Calculated properties

- Fe2SnGe (P-6m2, #187): PBEsol lattice constant a 4.991 Å, lattice constant c 8.701 Å
- bismuth selenoiodide (BiSeI) (Pnma, #62): PBEsol volume 32 Å³ per atom [measured: volume 32.34 Å³/atom (293 K, diffraction)]
- MgZnO2 (P3m1, #156), (11-20) facet, d_slab = 6.6 Å: r²SCAN+rVV10 electron affinity 3.4 eV
- CaHfNP (R3m): PET-OMat-S (machine-learned potential) energy of formation -1.3 eV per atom
- Hf2S3Se (P3m1, #156), neutral Hf self-interstitial, 24-site supercell: PBE+D3(BJ) largest shift of a host atom 0.153 Å
- Al2PSb (P3m1, #156), (11-20) facet, d_slab = 12.3 Å: LAK electron affinity 3.7 eV
- Cd2SeTe (R3m, #160), (11-20) facet, d_slab = 8.9 Å: HSE06@PBE calculated band gap 2.0 eV
- In3PAsSb (P3m1, #156), (11-20) facet, d_slab = 4.4 Å: PBEsol ionization potential 5.1 eV